{"formula": "LiH4BO4 (lithium tetrahydroxyborate)", "sg": "C2, #5", "xc": "r²SCAN+rVV10", "mean atomic volume [Å^3/atom]": 7.3, "experimental value": "LiH4BO4 (Pbca): volume 7.80 Å³/atom (diffraction)"}